DFT results

Q: What does PBEsol give for ordered Sn0.25Si0.75O2 (Immm)?
A: The density is 5.122 g/cm³, the mean distance to the nearest neighbour is 1.804 Å, the lattice constant a is 5.661 Å, the lattice constant b is 6.058 Å, the lattice constant c is 6.257 Å and the mean distance from Si to its 6 nearest neighbours is 1.819 Å.

Task: estimate the HSE06 result for the (010) surface of Sc2Ni2Si (C2/c) (5.0 Å film).
Answer: computed band gap 0.0 eV

Q: What does rVV10 give for Ta(Mo) (site 1 of 3) in VMo3S3Te5 (P1) (substituted fraction x = 1/6) (remark: doubtful: it relaxed to a cell whose proportions differ from the given one's by over 8%)?
A: The substitution energy is -0.7 eV.

Q: What does PBEsol give for TiRh3 (Pm-3m)?
A: The density of states within about 0.2 eV of the Fermi level is 0.918 states/eV per atom and the mean Fermi velocity is 4.059 10⁵ m/s.

Task: estimate the BEEF-vdW result for the (101) surface of ZnPt5Rh4 (P4/mmm) (5.4 Å slab).
Answer: work function 5.3 eV

Q: What does HSE12 give for CoI2O6 (P2_1)?
A: The computed band gap is 4.7 eV.
In the lab, it shows a band gap of 3.7 eV (powder, optical absorption edge).

Q: What does PBEsol give for AlCu2TeSe2 (Cmc2_1)?
A: The bulk modulus is 69 GPa.

Task: estimate the r2SCAN+D3(BJ) result for a 2D sheet of InSbS2Se (P2_1/m) (2-layer slab).
Answer: computed smallest direct gap 1.702 eV